crystal  symmetry  functional  result  lab value
Zn$_2$BeTe$_3$  Cc, no. 9  r2SCAN  electron DOS mass 0.577 m_e; electron effective mass in the lightest direction 0.23 m_e; electron effective mass in the heaviest direction 0.65 m_e; energy separation to the next conduction band at the CBM 0.09 eV; DOS effective mass m$_d$* for holes 1.305 m_e; lowest hole effective mass in any crystal direction 0.421 m_e  -
cubic BaSnO3  Pm-3m  r2SCAN  ion-clamped dielectric constant (r²SCAN) 4.32  electronic permittivity 4.3 (cubic perovskite, single crystal, 300 K, spectroscopic ellipsometry)
Tl2CaS2  P-3m1  r²SCAN+rVV10  total magnetic moment per atom 0.00 Bohr magnetons per atom  -
CuSCN  P63mc  r²SCAN+rVV10  ρ 3.04 g/cm^3; ΔE vs. competing phases 302 meV per atom; E$_{coh}$ 4.78 eV per atom  CuSCN (phase not stated): density 2.846 g/cm³